Computed values

TlCaVF6 [Imma] | r2SCAN+U | effective density of valence states at 300 K: 3.6e+20 per cm³ | distance to the next valence band of its spin: 0.10 eV | distance to the valence top of the other spin: 2.20 eV
ordered BaSe<sub>0.75</sub>S<sub>0.25</sub> [Cmmm] | r2SCAN+rVV10 | elastic constant (C11): 72.6 GPa | elastic constant (C12): 14.2 GPa | elastic constant (C13): 39.3 GPa | elastic constant (C22): 97.7 GPa | elastic constant (C23): 14.4 GPa | elastic constant (C33): 72.5 GPa
BaSrZnSe3 [Pnma] | r2SCAN+rVV10 | field gradient Vzz (Ba): -6.10 ×10²¹ V/m² | field gradient's asymmetry (Ba): 0.69 | quadrupole coupling size (Ba): 34.8 MHz | highest NQR line (Ba): 18.7 MHz | field gradient Vzz (Sr): -1.96 ×10²¹ V/m² | field gradient's asymmetry (Sr): 0.72
Na<sub>2</sub>InCrSe<sub>4</sub> [P2/m] | DFT-HSE06 | calculated least direct gap: 1.94 eV
CaGaB<sub>3</sub>O<sub>7</sub> [Cmme] | DFT-r2SCAN | quadrupole coupling size (Ga): 38.7 MHz | highest NQR line (Ga): 20.9 MHz
Zn2InGaO5 [P63/mmc] | DFT-r2SCAN | r2SCAN gap without the coupling: 1.82 eV; vs expt.: band gap = 3.16 eV (powder, diffuse reflectance)
CaCrIn<sub>5</sub> [P4/mmm] | DFT-r2SCAN | mean Bader charge (Ca): 1.29 e | mean Bader charge (Cr): 0.35 e | mean Bader charge (In): -0.33 e
Y<sub>3</sub>RhSe<sub>2</sub> [Immm] | DFT-r2SCAN | nearest neighbours (Y–Rh): 2.73 Å | nearest neighbours (Y–Se): 2.93 Å